{"compound": "zinc-blende BeS", "space_group": "F-43m", "method": "GGA-PBE", "volume [Å³/atom]": 14}
{"compound": "hawleyite (cadmium(II) sulfide)", "system": "+3% (001) biaxial strain", "method": "PET-OMAD-S (machine-learned potential)", "volume [Å³/atom]": 25, "experiment": "unstrained CdS (F-43m): volume = 24.81 Å³/atom (diffraction)"}
{"compound": "trigonal VMoC", "space_group": "P3m1", "method": "optB86b-vdW", "volume [Å³/atom]": 12}
{"compound": "B2 ScMg", "method": "GGA-PBEsol", "volume [Å³/atom]": 23}
{"compound": "rhombohedral NaLaS2 (sodium lanthanum disulfide)", "space_group": "R-3m", "method": "PET-OMAD-S (machine-learned potential)", "volume [Å³/atom]": 25}
{"compound": "tetragonal AlNiAgTi", "space_group": "P4mm", "method": "GGA-PBE", "volume [Å³/atom]": 15}
{"compound": "cubic ZnO (zinc monoxide)", "space_group": "F-43m", "system": "+1% (001) biaxial strain", "method": "PET-OMAD-S+D3(BJ) (machine-learned potential)", "volume [Å³/atom]": 12, "experiment": "unstrained ZnO (P63mc): volume = 11.80 Å³/atom (diffraction)"}
{"compound": "tetragonal ZrHfC2", "space_group": "P4/nmm", "method": "r²SCAN", "volume [Å³/atom]": 13}